Computed values

InGaAl2N3As (Pm) was studied in LDA, where its DOS near EF (about ±0.4 eV) equals 0.119 states/eV per atom.
Within LDA, Mg3Ru (P63/mmc) is found to have a DOS near EF (about ±0.2 eV) of 0.570 states/eV per atom.
Within optB88-vdW, rhombohedral ScLiSe2 (R3m, No. 160) is found to have a me* of 0.88 m₀.
Ag2GeSeTe2 (Cmc21) was studied in PET-OMat-S (machine-learned potential), where its VRH shear modulus G equals 11.41 GPa, its Hill Young's modulus EH equals 31.30 GPa, its VRH Poisson's ratio equals 0.371, its longitudinal sound speed in the polycrystalline material equals 3.130 km/s, its S-wave velocity of the polycrystalline material equals 1.416 km/s and its Debye temperature ΘD from the average sound velocity equals 152.5 K.
Within EAM (force field), cubic MgTiAuAg (F-43m, No. 216) is found to have a mean atomic volume of 18 Å3/atom.
orthorhombic CuAsSe (Pnma, No. 62) (lattice parameters set to CuAsTe values) was studied in PBEsol, where its DOS near EF (about ±0.4 eV) equals 0.188 states/eV per atom.
AlGaO2Cl2 (Pmm2) was studied in vdW-DF3-opt1 (remark: doubtful), where its directional harmonic mean hole mass ⟨1/mh*⟩⁻¹ equals 1.930 m₀.
tetragonal BaLa2O2 (I4/mmm, No. 139) was studied in r2SCAN, where its mean atomic volume equals 35 Å3/atom.
Within r2SCAN, orthorhombic tridymite (SiO2) (C2221) (remark: without LO-TO splitting) is found to have a maximum zone-center phonon frequency (no LO-TO splitting) of 1259 cm^-1. Experiment gives SiO2 (rutile (stishovite), P42/mnm) a highest zone-centre phonon of 967 cm⁻¹ (Raman scattering).
cubic ordered NbW0.5Mo0.5 (Fm-3m, No. 225) was studied in PBEsol (remark: without LO-TO splitting), where its maximum zone-center phonon frequency (no LO-TO splitting) equals 249 cm^-1.
Within PBEsol, tetragonal Ga4SiO4 (I-4, No. 82) is found to have a directional harmonic mean hole mass ⟨1/mh*⟩⁻¹ of 2.230 m₀, a VRH shear modulus G of 34.20 GPa, a Hill Young's modulus EH of 89.84 GPa, a C11 of 103.2 GPa and a C12 of 54.54 GPa.
Within LDA, In2AsPSe8 (P1) (remark: doubtful: the gap is so narrow that the bands may be inverted) is found to have a directional harmonic mean hole mass ⟨1/mh*⟩⁻¹ of 0.469 m₀.
tetragonal NaLi2BrI2 (I4/mmm, No. 139) (at p = 2 GPa) was studied in DD-r2SCANH, where its calculated band gap equals 6.7 eV.
Within HSE06, tetragonal TiRhCu2 (I4/mmm, No. 139) is found to have a calculated band gap of 0.0 eV.
Within PBEsol, rhombohedral Hf2N (dihafnium nitride) (R-3m, No. 166) is found to have a heat of formation of -1.3 eV atom⁻¹.
tetragonal ordered Nb2.5Ta0.5Ir (P-4m2, No. 115) was studied in PBEsol, where its DOS near EF (about ±0.2 eV) equals 0.648 states/eV per atom, its VRH shear modulus G equals 112.4 GPa, its Hill Young's modulus EH equals 292.1 GPa, its C11 equals 462.4 GPa, its C12 equals 134.8 GPa and its C13 equals 131.1 GPa.